Calculated properties

- SnIn (P4/mmm), under uniaxial strain of -1% in the [100] direction: HSE06 theoretical E_gap 0.00 eV; vs experimental value: unstrained SnIn (phase not stated): band gap = 0 eV (a metal, no gap)
- Hg2SSe (P63mc): HSE06 theoretical E_gap 0.00 eV
- 3R-InAgO₂: HSE06 theoretical E_gap 1.65 eV; vs experimental value: optical gap = 2.1 eV (from a Tauc plot, at an unstated temperature, by diffuse reflectance, on a powder)
- Al4C2SSe (I-4), +3.6% shear strain between [100] and [001]: r²SCAN theoretical E_gap 1.78 eV
- Y2AlGaW2O12 (P-3), on the lattice of Sc2AlGaW2O12: HSE06 theoretical E_gap 4.66 eV
- SnAl₂ZnO₆ (P-3m1), +0.8% equibiaxial strain in (0001): PBE0 theoretical E_gap 1.20 eV
- Al₂Zn₂CaBa (P-3m1): HSE06 theoretical E_gap 0.00 eV
- BiCdRbF₆ (P312), fixed RbHgBiF₆ cell: HSE06 theoretical E_gap 5.86 eV